Relaxed structures from a DFT study of Ir on Ti's site in Pb2ZrTiO6 (R3m)

They can include metastable forms and reference structures, such as a clean host or a free molecule. Learned potentials proposed many of the starting structures, and made any amorphous part.

A periodic cell (IrO36Pb12Ti5Zr6, charge -2, net moment 1 μB), relaxed in HSE06 with forces of up to 0.12 eV/Å left:
60
Lattice="5.7339 -6.621 -4.7477 -2.867 8.2762 -4.7477 5.7339 6.621 4.7477" pbc="T T T"
O 4.301 2.409 -7.843
Pb 2.809 4.437 -7.136
Ir 2.837 1.287 -5.807
O 4.751 1.03 -5.42
O 5.574 -1.712 -5.271
O 4.327 5.72 -5.279
O 1.45 5.793 -5.3
O 7.195 5.838 -5.258
O 2.789 3.216 -5.075
Pb 5.703 -6.401 -4.818
Pb 2.961 -1.619 -4.834
Pb 0.011 3.307 -4.752
Pb 5.719 3.278 -4.778
Pb 2.797 8.19 -4.787
Zr 5.819 -0.06 -3.898
Zr 2.854 4.926 -3.835
Zr 8.588 5.015 -3.817
O 7.207 9.091 -3.081
O 7.311 -0.949 -2.892
O 4.175 -0.777 -2.932
O 5.647 1.691 -2.886
O 7.105 3.954 -2.905
O 2.908 6.705 -2.901
O 1.477 8.953 -2.886
O 4.382 4.078 -2.828
O 1.284 4.155 -2.805
O 4.261 8.982 -2.809
Pb 3.097 1.485 -2.592
Pb 5.648 6.823 -2.552
Pb 0 6.899 -2.562
Pb 8.666 1.841 -2.477
O 8.593 6.412 -2.446
Ti 2.888 -1.694 -1.485
Ti 8.511 -1.66 -1.468
Ti 0.051 3.349 -1.499
Ti 5.743 3.374 -1.509
Ti 2.867 8.298 -1.474
O 6.645 7.701 -0.718
O 8.506 -0.071 -0.551
O 3.001 -0.034 -0.621
O 10.033 2.397 -0.613
O 4.386 2.48 -0.558
O 7.175 2.476 -0.612
O 5.772 4.953 -0.573
O 1.529 7.313 -0.57
O 2.817 9.895 -0.558
O 1.375 2.501 -0.518
O 4.152 7.335 -0.507
O 4.322 12.453 -0.497
Pb 2.962 5.148 -0.061
Zr 2.929 1.749 0.785
Zr 8.496 1.709 0.831
Zr 5.768 6.637 0.878
O 8.669 3.38 1.928
O 4.277 5.673 1.863
O 7.242 5.717 1.881
O 5.755 8.357 1.886
O 4.288 10.552 1.863
O 2.983 3.341 1.958
Pb 5.597 3.512 2.377

A periodic cell (IrO36Pb12Ti5Zr6, charge -3), relaxed in HSE06 with forces of up to 0.21 eV/Å left:
60
Lattice="5.7339 -6.621 -4.7477 -2.867 8.2762 -4.7477 5.7339 6.621 4.7477" pbc="T T T"
O 4.297 2.418 -7.874
Pb 2.846 4.234 -7.132
Ir 2.771 1.146 -5.568
O 4.791 1.052 -5.433
O 5.536 -1.711 -5.267
O 4.321 5.707 -5.278
O 1.439 5.768 -5.243
O 7.202 5.87 -5.239
O 2.768 3.146 -5.008
Pb 2.917 -1.593 -4.834
Pb 5.716 3.232 -4.792
Pb -0.009 3.393 -4.808
Pb 2.809 8.236 -4.772
Zr 5.781 -0.077 -3.907
Zr 2.855 4.948 -3.811
Zr 8.583 5.02 -3.804
O 7.198 9.029 -3.185
O 7.323 -0.932 -2.916
O 4.183 -0.824 -2.864
O 5.605 1.674 -2.89
O 7.128 3.898 -2.926
O 2.92 6.707 -2.88
O 1.46 8.956 -2.869
O 4.386 4.073 -2.818
O 1.302 4.168 -2.77
O 4.275 8.968 -2.839
Pb 3.042 1.466 -2.708
Pb 5.737 6.928 -2.693
Pb -0.076 6.991 -2.599
Pb 8.668 1.834 -2.519
O 8.538 6.35 -2.335
Ti 2.926 -1.681 -1.461
Ti 8.487 -1.683 -1.483
Ti 0.057 3.378 -1.514
Ti 5.74 3.386 -1.524
Ti 2.864 8.296 -1.457
O 6.493 7.827 -0.83
O 3.009 -0.054 -0.56
O 8.485 -0.093 -0.573
O 7.163 2.425 -0.643
O 10.047 2.355 -0.648
O 5.865 4.968 -0.597
O 1.353 2.527 -0.484
O 4.449 2.525 -0.481
O 1.53 7.328 -0.546
O 2.851 9.885 -0.536
O 4.112 7.332 -0.45
O 4.31 12.467 -0.438
Pb -0.022 0.262 -0.202
Pb 2.991 5.21 -0.064
Zr 2.945 1.788 0.755
Zr 8.498 1.756 0.8
Zr 5.85 6.69 0.786
O 4.342 5.673 1.817
O 7.219 5.665 1.937
O 5.823 8.346 1.883
O 4.286 10.54 1.868
O 2.968 3.341 1.98
O 8.654 3.299 2.036
Pb 5.644 3.629 2.353

A periodic cell (IrO36Pb12Ti5Zr6, charge -4, net moment 1 μB), relaxed in HSE06 with forces of up to 0.23 eV/Å left:
60
Lattice="5.7339 -6.621 -4.7477 -2.867 8.2762 -4.7477 5.7339 6.621 4.7477" pbc="T T T"
O 4.339 2.452 -7.777
Pb 3.01 4.38 -7.257
O 5.661 -1.63 -5.337
O 4.546 0.95 -5.269
O 7.178 5.743 -5.349
Ir 2.574 1.196 -5.193
O 3.141 3.438 -5.237
O 1.394 5.762 -5.183
O 4.341 5.955 -5.183
Pb -0.071 3.574 -4.904
Pb 5.561 3.121 -4.826
Pb -2.807 8.245 -4.725
Pb 2.98 8.277 -4.733
Zr 8.541 4.83 -3.957
Zr 5.743 -0.093 -3.825
Zr 2.87 4.988 -3.825
O 7.221 9.05 -3.141
O 8.7 6.585 -3.031
O 4.39 8.862 -2.952
O 7.347 -0.859 -2.914
O 5.588 1.683 -2.854
O 1.576 9.069 -2.883
O 4.187 -0.922 -2.833
O 7.166 3.93 -2.835
O 1.431 3.957 -2.84
O 4.405 4.079 -2.822
O 2.865 6.712 -2.797
Pb 5.887 7.002 -2.765
Pb 2.842 1.681 -2.564
Pb 8.746 1.651 -2.484
Pb -0.421 6.829 -2.546
Ti 2.962 -1.663 -1.467
Ti 8.564 -1.707 -1.505
Ti 0.039 3.351 -1.48
Ti 5.761 3.38 -1.525
Ti 2.792 8.172 -1.437
O 8.674 -0.02 -0.685
O 6.42 7.815 -0.741
O 7.084 2.335 -0.587
O 10.003 2.513 -0.639
O 5.92 4.955 -0.574
O 3.046 9.856 -0.616
O 4.345 12.36 -0.558
O 2.917 -0.066 -0.522
O 1.334 2.553 -0.455
O 1.385 7.525 -0.494
O 4.382 2.665 -0.439
O 4.002 7.243 -0.364
Pb 2.951 5.056 -0.065
Pb 8.506 5.108 -0.089
Zr 3.016 1.713 0.792
Zr 8.591 1.817 0.768
Zr 5.76 6.678 0.842
O 4.312 5.533 1.793
O 4.407 10.68 1.809
O 7.186 5.583 1.92
O 2.747 3.323 1.981
O 5.666 8.274 1.992
O 8.606 3.261 2.081
Pb 5.809 3.564 2.253

A periodic cell (IrO36Pb12Ti5Zr6, charge -5), relaxed in HSE06 with forces of up to 0.15 eV/Å left:
60
Lattice="5.7339 -6.621 -4.7477 -2.867 8.2762 -4.7477 5.7339 6.621 4.7477" pbc="T T T"
O 4.335 2.462 -7.769
Pb 2.981 4.364 -7.252
O 7.177 5.748 -5.356
O 5.648 -1.639 -5.321
O 4.603 0.96 -5.282
Ir 2.594 1.056 -5.18
O 3.068 3.454 -5.234
O 4.338 5.958 -5.19
O 1.385 5.794 -5.129
Pb -0.034 3.557 -4.927
Pb 5.51 3.103 -4.848
Pb -2.801 8.258 -4.75
Pb 2.996 8.288 -4.729
Zr 8.547 4.819 -3.956
Zr 5.715 -0.104 -3.827
Zr 2.864 4.991 -3.821
O 7.216 9.065 -3.173
O 8.692 6.597 -3.048
O 4.404 8.881 -2.973
O 7.351 -0.848 -2.93
O 5.58 1.685 -2.856
O 1.567 9.064 -2.882
O 4.218 -0.953 -2.774
O 7.158 3.942 -2.833
O 1.428 3.969 -2.817
O 4.396 4.064 -2.832
O 2.883 6.717 -2.785
Pb 5.951 7.051 -2.746
Pb 2.832 1.657 -2.615
Pb -0.442 6.829 -2.561
Pb 8.808 1.608 -2.515
Ti 8.561 -1.708 -1.508
Ti 0.044 3.356 -1.478
Ti 5.756 3.361 -1.546
Ti 2.958 -1.661 -1.448
Ti 2.781 8.172 -1.438
O 8.679 -0.018 -0.704
O 6.382 7.918 -0.746
O 7.062 2.309 -0.597
O 10.025 2.477 -0.646
O 5.892 4.953 -0.584
O 3.047 9.849 -0.606
O 2.895 -0.071 -0.496
O 1.405 7.517 -0.489
O 4.323 12.377 -0.544
O 1.319 2.56 -0.432
O 4.395 2.666 -0.425
O 4.007 7.248 -0.351
Pb 2.982 5.075 -0.056
Pb 8.453 5.085 -0.097
Zr 3.01 1.717 0.772
Zr 8.584 1.868 0.752
Zr 5.821 6.703 0.775
O 4.336 5.548 1.788
O 4.388 10.69 1.839
O 7.19 5.554 1.94
O 2.761 3.33 1.973
O 5.659 8.27 1.986
O 8.646 3.211 2.17
Pb 5.787 3.605 2.255

A periodic cell (IrO36Pb12Ti5Zr6, charge +5), relaxed in DD-RSH-CAM with forces of up to 0.23 eV/Å left:
60
Lattice="5.7339 -6.621 -4.7477 -2.867 8.2762 -4.7477 5.7339 6.621 4.7477" pbc="T T T"
O 4.132 2.427 -7.639
O 3.057 0.065 -7.486
Ir 2.833 1.536 -6.413
O 2.503 3.066 -5.659
O 4.259 0.958 -5.368
O 5.638 -1.662 -5.32
O 4.323 5.581 -5.334
O 7.108 5.844 -5.179
O 1.456 5.877 -5.191
Pb 5.76 3.405 -4.842
Pb 0.019 3.371 -4.625
Zr 8.561 4.922 -3.928
Zr 5.735 -0.017 -3.846
Zr 2.959 5.088 -3.821
O 4.327 3.851 -2.99
O 4.127 -0.84 -2.859
O 7.093 3.999 -2.881
O 1.363 4.24 -2.861
O 6.997 8.468 -2.877
O 7.087 -1.059 -2.848
O 5.814 1.659 -2.754
O 1.565 8.924 -2.848
O 4.315 9.002 -2.835
O 3.418 6.623 -2.686
Pb 6.087 -3.205 -2.564
Pb 8.452 1.777 -2.462
Pb 2.906 1.66 -2.424
Pb -0.012 6.368 -2.424
Pb 5.469 7.088 -2.129
Ti 5.674 3.378 -1.61
Ti 3.017 -1.706 -1.452
Ti 2.739 8.378 -1.454
Ti 8.674 -1.651 -1.439
Ti -0.005 3.24 -1.427
O 5.544 5.178 -0.867
O 2.726 0.006 -0.586
O 8.383 -0.039 -0.593
O 4.306 2.506 -0.55
O 7.263 7.258 -0.625
O 1.487 7.387 -0.551
O 10.082 2.405 -0.506
O 1.419 2.525 -0.508
O 7.122 2.519 -0.486
O 2.781 9.951 -0.537
O 4.304 12.427 -0.54
O 4.381 7.706 -0.426
Pb 0.315 -0.017 -0.277
Pb 5.925 0.211 -0.193
Pb 2.836 4.852 -0.032
Pb 8.548 5.01 0.041
Zr 8.627 1.706 0.81
Zr 2.982 1.597 0.897
Zr 5.622 6.633 0.988
O 7.102 5.606 1.828
O 4.383 10.668 1.84
O 2.789 3.323 1.897
O 8.581 3.354 1.947
O 4.151 5.705 1.931
O 5.849 8.36 1.958
Pb 6.023 3.415 2.256

A periodic cell (IrO36Pb12Ti5Zr6, charge +5, net moment 2 μB), relaxed in DD-RSH-CAM with forces of up to 0.12 eV/Å left:
60
Lattice="5.7339 -6.621 -4.7477 -2.867 8.2762 -4.7477 5.7339 6.621 4.7477" pbc="T T T"
O 4.012 2.471 -7.708
O 3.053 0.025 -7.464
Ir 2.906 1.592 -6.381
O 2.735 3.166 -5.457
O 4.337 1.036 -5.37
O 5.683 -1.662 -5.307
O 4.324 5.63 -5.335
O 7.091 5.768 -5.218
O 1.427 5.879 -5.208
O 1.705 0.72 -5.149
Pb 5.785 3.507 -4.925
Zr 5.765 -0.014 -3.852
Zr 2.912 4.983 -3.879
Zr 8.57 4.975 -3.864
O 4.374 3.873 -2.977
O 4.124 -0.834 -2.89
O 7.116 3.936 -2.906
O 4.29 8.935 -2.871
O 7.122 -1.014 -2.839
O 1.364 4.188 -2.847
O 1.529 8.955 -2.827
O 5.805 1.648 -2.677
O 3.306 6.577 -2.738
O 6.944 8.504 -2.687
Pb 6.015 -3.202 -2.58
Pb 2.855 1.651 -2.453
Pb 8.452 1.807 -2.476
Pb 0.007 6.303 -2.492
Pb 5.367 7.037 -2.223
Ti 5.668 3.292 -1.682
Ti 2.982 -1.691 -1.467
Ti 8.633 -1.645 -1.455
Ti 0.005 3.235 -1.462
Ti 2.718 8.389 -1.442
O 5.676 5.311 -0.953
O 8.426 -0.064 -0.551
O 2.711 0.016 -0.606
O 10.104 2.405 -0.486
O 1.444 2.53 -0.538
O 7.176 2.524 -0.478
O 4.314 2.553 -0.522
O 1.497 7.439 -0.48
O 4.392 7.693 -0.463
O 2.841 9.958 -0.544
O 4.299 12.435 -0.534
Pb 0.276 -0.035 -0.272
Pb 5.911 0.116 -0.149
Pb 2.782 4.845 -0.071
Pb 5.647 9.991 0.009
Pb 8.549 4.93 0.068
Zr 8.626 1.692 0.806
Zr 2.984 1.623 0.854
Zr 5.59 6.61 0.972
O 7.083 5.576 1.833
O 2.752 3.316 1.882
O 8.599 3.346 1.936
O 4.165 5.655 1.922
O 4.389 10.666 1.861
O 5.842 8.326 1.955
Pb 5.926 3.428 2.293

A periodic cell (IrO36Pb12Ti5Zr6, charge +4, net moment 1 μB), relaxed in DD-RSH-CAM with forces of up to 0.12 eV/Å left:
60
Lattice="5.7339 -6.621 -4.7477 -2.867 8.2762 -4.7477 5.7339 6.621 4.7477" pbc="T T T"
O 4.115 2.507 -7.675
O 2.992 0.125 -7.578
Ir 2.923 1.664 -6.394
O 4.511 1.039 -5.495
O 3.041 3.232 -5.351
O 5.619 -1.646 -5.286
O 1.752 0.853 -5.266
O 4.402 5.666 -5.275
O 1.473 5.846 -5.334
O 7.235 5.869 -5.314
Pb 5.543 3.226 -4.551
Zr 2.854 5.029 -3.925
Zr 8.589 4.985 -3.888
Zr 5.737 -0.085 -3.798
O 6.996 4.038 -3.02
O 4.122 -0.815 -2.887
O 5.706 1.73 -2.878
O 4.319 4.048 -2.858
O 3.066 6.698 -2.899
O 4.179 9.112 -2.9
O 7.155 -0.989 -2.805
O 1.206 4.417 -2.819
O 1.455 8.873 -2.836
O 7.221 8.979 -2.736
Pb 6.008 -3.273 -2.503
Pb 2.708 1.461 -2.451
Pb 5.505 6.565 -2.501
Pb 8.498 1.735 -2.408
Pb 0.217 6.486 -2.252
Ti 2.926 -1.717 -1.487
Ti -0.075 3.241 -1.468
Ti 2.884 8.317 -1.493
Ti 8.669 -1.658 -1.436
Ti 5.664 3.293 -1.415
O 2.727 -0.006 -0.594
O 1.399 2.537 -0.581
O 7.166 2.509 -0.593
O 5.702 4.965 -0.58
O 1.523 7.319 -0.588
O 4.408 7.549 -0.605
O 2.915 9.915 -0.584
O 4.327 12.39 -0.556
O 8.524 -0.048 -0.51
O 4.347 2.448 -0.469
O 10.038 2.424 -0.545
Pb 0.165 -0.059 -0.211
Pb 5.832 0.06 -0.04
Pb 2.81 4.834 0.001
Pb 8.527 4.901 0.027
Pb 5.552 9.909 -0.02
Zr 2.934 1.592 0.883
Zr 8.654 1.622 0.91
Zr 5.604 6.585 0.9
O 2.815 3.351 1.877
O 8.535 3.409 1.872
O 4.153 5.763 1.902
O 7.163 5.772 1.872
O 5.834 8.4 1.872
O 4.266 10.59 1.869
Pb 5.847 3.328 2.314

A periodic cell (IrO36Pb12Ti5Zr6, charge +3, net moment 2 μB), relaxed in DD-RSH-CAM with forces of up to 0.16 eV/Å left:
60
Lattice="5.7339 -6.621 -4.7477 -2.867 8.2762 -4.7477 5.7339 6.621 4.7477" pbc="T T T"
O 4.193 2.392 -7.639
Ir 2.88 1.651 -6.37
O 4.285 0.885 -5.399
O 2.982 3.248 -5.377
O 5.719 -1.676 -5.318
O 7.079 5.715 -5.273
O 1.378 5.805 -5.293
O 4.275 5.771 -5.336
Pb 5.746 3.386 -4.55
Zr 5.728 -0.024 -3.882
Zr 2.803 4.952 -3.922
Zr 8.616 5.035 -3.877
O 7.155 -0.932 -2.869
O 4.155 -0.849 -2.882
O 5.675 1.781 -2.934
O 7.107 4.02 -2.894
O 1.326 4.072 -2.872
O 4.421 4.149 -2.923
O 2.932 6.662 -2.9
O 1.494 8.968 -2.859
O 4.21 9.06 -2.879
O 8.603 6.734 -2.813
O 7.28 9.048 -2.801
Pb 5.967 -3.215 -2.507
Pb 2.814 1.575 -2.455
Pb 5.476 6.562 -2.475
Pb 8.63 1.815 -2.424
Pb 0.145 6.654 -2.44
Ti 2.911 -1.685 -1.501
Ti -0.009 3.327 -1.496
Ti 2.846 8.329 -1.471
Ti 8.633 -1.645 -1.441
Ti 5.721 3.294 -1.424
O 2.741 -0.01 -0.602
O 1.341 2.413 -0.569
O 4.274 2.474 -0.569
O 10.01 2.464 -0.576
O 5.71 4.951 -0.589
O 1.431 7.43 -0.58
O 4.301 7.458 -0.591
O 7.313 7.525 -0.568
O 2.854 9.905 -0.551
O 4.264 12.415 -0.582
O 8.532 -0.056 -0.508
O 7.119 2.475 -0.549
Pb 0.179 0.121 -0.217
Pb 5.873 -0.01 -0.017
Pb 2.807 4.931 0.015
Pb 8.559 4.947 0.027
Pb 5.659 9.895 0.026
Zr 2.946 1.634 0.87
Zr 8.655 1.637 0.898
Zr 5.625 6.577 0.896
O 2.739 3.364 1.847
O 7.17 5.739 1.847
O 4.335 10.645 1.848
O 8.505 3.409 1.865
O 4.167 5.696 1.913
O 5.699 8.329 1.869
Pb 5.886 3.337 2.312

A periodic cell (IrO36Pb12Ti5Zr6, charge +2, net moment 3 μB), relaxed in DD-RSH-CAM with forces of up to 0.16 eV/Å left:
60
Lattice="5.7339 -6.621 -4.7477 -2.867 8.2762 -4.7477 5.7339 6.621 4.7477" pbc="T T T"
O 4.131 2.416 -7.545
Ir 2.844 1.655 -6.348
O 4.139 0.865 -5.293
O 2.769 3.185 -5.276
O 4.25 5.769 -5.288
O 5.59 -1.72 -5.221
O 1.303 5.734 -5.244
O 7.061 5.749 -5.246
Pb 5.966 3.406 -4.903
Pb 3.115 -1.752 -4.835
Pb 0.066 3.512 -4.822
Zr 5.832 0.001 -3.882
Zr 2.911 5.014 -3.905
Zr 8.643 5.033 -3.897
O 4.149 -0.873 -2.835
O 7.122 -0.947 -2.783
O 5.599 1.714 -2.814
O 4.252 4.034 -2.817
O 1.283 4.073 -2.835
O 7.015 4.112 -2.838
O 2.758 6.672 -2.832
O 8.498 6.697 -2.751
O 1.388 8.983 -2.78
O 4.159 9.064 -2.829
O 7.179 9.016 -2.736
Pb 6.065 -3.172 -2.583
Pb 3.187 1.83 -2.594
Pb 0.32 6.809 -2.57
Pb 8.88 1.804 -2.546
Pb 5.83 6.564 -2.45
Ti 2.962 -1.626 -1.53
Ti 8.692 -1.633 -1.504
Ti 5.824 3.307 -1.528
Ti 0.073 3.361 -1.517
Ti 2.935 8.337 -1.505
O 7.14 7.432 -0.553
O 2.716 -0.071 -0.47
O 8.471 -0.059 -0.485
O 1.287 2.418 -0.482
O 4.245 2.485 -0.542
O 7.056 2.457 -0.496
O 9.932 2.514 -0.535
O 5.614 4.947 -0.546
O 1.379 7.419 -0.537
O 4.21 7.407 -0.528
O 2.748 9.867 -0.471
O 4.273 12.323 -0.538
Pb 0.328 0.154 -0.406
Pb 6.006 0.059 -0.151
Pb 3.113 5.058 -0.135
Zr 2.975 1.698 0.824
Zr 8.684 1.631 0.862
Zr 5.796 6.651 0.865
O 2.733 3.359 1.933
O 8.47 3.386 1.883
O 4.163 5.736 1.899
O 4.277 10.625 1.9
O 7.076 5.692 2.034
O 5.591 8.288 2.001
Pb 6.032 3.434 2.197

A periodic cell (IrO36Pb12Ti5Zr6, charge +1, net moment 2 μB), relaxed in DD-RSH-CAM with forces of up to 0.13 eV/Å left:
60
Lattice="5.7339 -6.621 -4.7477 -2.867 8.2762 -4.7477 5.7339 6.621 4.7477" pbc="T T T"
O 4.129 2.505 -7.614
Ir 2.824 1.658 -6.361
O 4.1 0.917 -5.302
O 7.067 5.744 -5.259
O 4.256 5.798 -5.282
O 5.571 -1.699 -5.217
O 2.696 3.301 -5.249
O 1.301 5.787 -5.24
Pb 0.202 3.411 -4.867
Pb 5.999 3.36 -4.901
Pb 3.104 -1.759 -4.828
Zr 5.848 -0.024 -3.868
Zr 2.936 4.952 -3.93
Zr 8.669 5.022 -3.89
O 6.994 4.118 -2.851
O 2.741 6.681 -2.851
O 7.15 -0.924 -2.778
O 4.14 -0.849 -2.85
O 5.595 1.722 -2.829
O 4.249 4.032 -2.788
O 1.254 4.122 -2.83
O 8.497 6.707 -2.814
O 1.391 8.981 -2.788
O 4.155 9.056 -2.827
O 7.173 9.031 -2.741
Pb 3.18 1.792 -2.563
Pb 8.898 1.817 -2.552
Pb 0.349 6.755 -2.591
Pb 6.064 -3.271 -2.542
Pb 5.872 6.519 -2.45
Ti 2.953 -1.619 -1.529
Ti 8.698 -1.629 -1.505
Ti 5.813 3.29 -1.517
Ti 0.071 3.371 -1.518
Ti 2.939 8.32 -1.508
O 1.36 7.425 -0.551
O 4.258 12.366 -0.555
O 8.488 -0.062 -0.472
O 2.722 -0.049 -0.497
O 1.299 2.453 -0.505
O 4.25 2.478 -0.547
O 7.069 2.468 -0.5
O 9.949 2.497 -0.524
O 5.606 4.938 -0.543
O 4.184 7.392 -0.521
O 7.087 7.46 -0.543
O 2.732 9.859 -0.467
Pb 0.323 0.128 -0.266
Pb 5.996 -0.021 -0.108
Pb 3.126 5.029 -0.131
Zr 8.661 1.624 0.851
Zr 2.954 1.685 0.855
Zr 5.803 6.654 0.871
O 2.742 3.381 1.927
O 8.488 3.383 1.881
O 4.171 5.734 1.9
O 7.098 5.675 1.988
O 5.59 8.335 1.959
O 4.24 10.632 1.954
Pb 6.026 3.447 2.213

A periodic cell (IrO36Pb12Ti5Zr6, net moment 1 μB), relaxed in DD-RSH-CAM with forces of up to 0.21 eV/Å left:
60
Lattice="5.7339 -6.621 -4.7477 -2.867 8.2762 -4.7477 5.7339 6.621 4.7477" pbc="T T T"
O 4.241 2.438 -7.616
Ir 2.86 1.653 -6.369
O 5.701 -1.672 -5.298
O 4.269 0.786 -5.304
O 2.828 3.319 -5.307
O 1.425 5.793 -5.318
O 4.317 5.8 -5.304
O 7.168 5.798 -5.317
Pb 2.939 -1.562 -4.721
Pb 0.027 3.294 -4.706
Pb 5.689 3.316 -4.712
Pb 2.865 8.254 -4.695
Zr 5.778 -0.005 -3.848
Zr 2.846 4.949 -3.847
Zr 8.592 4.954 -3.846
O 4.215 -0.86 -2.871
O 5.657 1.751 -2.865
O 1.308 4.077 -2.852
O 4.346 4.066 -2.873
O 7.045 4.082 -2.863
O 2.839 6.704 -2.871
O 1.506 9.037 -2.874
O 4.209 9.037 -2.857
O 7.249 -0.891 -2.843
O 8.557 6.712 -2.839
O 7.239 9.05 -2.85
Pb 5.722 -3.269 -2.353
Pb 3.032 1.644 -2.419
Pb 8.776 1.678 -2.403
Pb 0.034 6.681 -2.362
Pb 5.714 6.607 -2.346
Ti 2.842 -1.663 -1.468
Ti 8.597 -1.637 -1.466
Ti 0.044 3.32 -1.466
Ti 5.779 3.292 -1.468
Ti 2.87 8.289 -1.469
O 2.868 -0.016 -0.573
O 8.644 -0.016 -0.551
O 10.053 2.443 -0.559
O 1.395 2.458 -0.555
O 4.298 2.463 -0.577
O 5.667 4.931 -0.56
O 4.249 7.439 -0.557
O 1.42 7.456 -0.566
O 2.849 9.924 -0.558
O 4.302 12.411 -0.552
O 7.147 2.478 -0.541
O 7.111 7.407 -0.518
Pb 0.004 0.079 -0.068
Pb 2.954 4.981 0.045
Zr 2.874 1.664 0.882
Zr 8.573 1.682 0.896
Zr 5.79 6.625 0.884
O 2.911 3.409 1.866
O 8.637 3.401 1.89
O 7.239 5.703 1.91
O 4.221 5.755 1.883
O 5.652 8.358 1.896
O 4.331 10.678 1.894
Pb 5.697 3.354 2.374

A periodic cell (IrO36Pb12Ti5Zr6, charge -1), relaxed in DD-RSH-CAM with forces of up to 0.14 eV/Å left:
60
Lattice="5.7339 -6.621 -4.7477 -2.867 8.2762 -4.7477 5.7339 6.621 4.7477" pbc="T T T"
O 4.259 2.447 -7.617
Pb 2.805 4.917 -7.07
Ir 2.862 1.652 -6.376
O 5.719 -1.689 -5.294
O 4.373 0.775 -5.264
O 2.848 3.399 -5.265
O 1.425 5.831 -5.302
O 4.327 5.821 -5.294
O 7.179 5.808 -5.334
Pb 2.945 -1.515 -4.73
Pb 0.048 3.281 -4.708
Pb 5.616 3.271 -4.723
Pb 2.854 8.249 -4.695
Zr 8.581 4.929 -3.866
Zr 5.773 0 -3.846
Zr 2.846 4.953 -3.839
O 7.284 -0.891 -2.853
O 4.216 -0.837 -2.869
O 5.689 1.753 -2.86
O 4.353 4.069 -2.867
O 7.048 4.083 -2.863
O 2.869 6.732 -2.871
O 8.592 6.665 -2.874
O 1.504 9.037 -2.883
O 4.21 9.058 -2.874
O 7.211 9.078 -2.887
O 1.316 4.077 -2.85
Pb 3.009 1.644 -2.406
Pb 8.763 1.683 -2.404
Pb 5.764 6.642 -2.341
Pb -0.056 6.697 -2.341
Ti 2.84 -1.665 -1.473
Ti 8.576 -1.635 -1.476
Ti 0.044 3.321 -1.466
Ti 5.78 3.307 -1.482
Ti 2.871 8.266 -1.481
O 2.869 -0.004 -0.588
O 8.645 -0.004 -0.569
O 1.415 2.47 -0.569
O 4.305 2.462 -0.588
O 7.157 2.494 -0.559
O 10.052 2.451 -0.58
O 5.678 4.935 -0.567
O 1.457 7.439 -0.562
O 4.268 7.451 -0.564
O 2.85 9.925 -0.586
O 4.308 12.41 -0.567
O 7.105 7.39 -0.519
Pb 11.413 0.011 -0.015
Pb 2.933 4.987 0.051
Zr 2.868 1.661 0.87
Zr 8.567 1.702 0.885
Zr 5.788 6.621 0.883
O 2.924 3.406 1.865
O 8.662 3.42 1.888
O 7.253 5.711 1.898
O 4.228 5.756 1.87
O 5.674 8.359 1.883
O 4.344 10.664 1.875
Pb 5.663 3.327 2.373

A periodic cell (IrO36Pb12Ti5Zr6, charge -2, net moment 1 μB), relaxed in DD-RSH-CAM with forces of up to 0.12 eV/Å left:
60
Lattice="5.7339 -6.621 -4.7477 -2.867 8.2762 -4.7477 5.7339 6.621 4.7477" pbc="T T T"
O 4.329 2.428 -7.852
Pb 2.802 4.455 -7.104
Ir 2.845 1.299 -5.852
O 4.75 1.002 -5.409
O 5.611 -1.727 -5.268
O 4.319 5.747 -5.278
O 1.435 5.785 -5.31
O 7.188 5.823 -5.278
O 2.806 3.233 -5.087
Pb 5.707 -6.38 -4.773
Pb 2.98 -1.629 -4.797
Pb 5.709 3.264 -4.75
Pb 2.796 8.149 -4.77
Pb 0.016 3.288 -4.72
Zr 5.83 -0.064 -3.9
Zr 2.852 4.907 -3.83
Zr 8.584 5.007 -3.811
O 7.189 9.149 -3.084
O 7.33 -0.924 -2.888
O 4.19 -0.774 -2.941
O 5.653 1.694 -2.902
O 7.098 3.96 -2.903
O 2.884 6.7 -2.918
O 1.481 8.957 -2.894
O 1.285 4.125 -2.809
O 4.391 4.088 -2.834
O 4.248 8.972 -2.822
Pb 3.121 1.471 -2.536
Pb 8.679 1.844 -2.454
O 8.588 6.419 -2.48
Pb 5.64 6.817 -2.494
Pb -0.002 6.91 -2.54
Ti 2.878 -1.71 -1.486
Ti 8.509 -1.655 -1.463
Ti 0.051 3.342 -1.495
Ti 5.748 3.377 -1.514
Ti 2.86 8.294 -1.482
O 6.667 7.674 -0.684
O 8.518 -0.062 -0.558
O 3.008 -0.039 -0.642
O 10.024 2.418 -0.62
O 4.369 2.468 -0.602
O 7.173 2.492 -0.626
O 5.754 4.939 -0.568
O 1.534 7.323 -0.576
O 2.82 9.879 -0.57
O 1.367 2.467 -0.538
O 4.158 7.327 -0.544
O 4.315 12.449 -0.524
Pb 2.968 5.15 -0.033
Zr 8.471 1.712 0.826
Zr 2.94 1.765 0.79
Zr 5.768 6.628 0.889
O 2.978 3.359 1.938
O 8.65 3.404 1.897
O 4.274 5.678 1.859
O 7.253 5.735 1.871
O 5.712 8.359 1.869
O 4.291 10.568 1.867
Pb 5.591 3.501 2.401
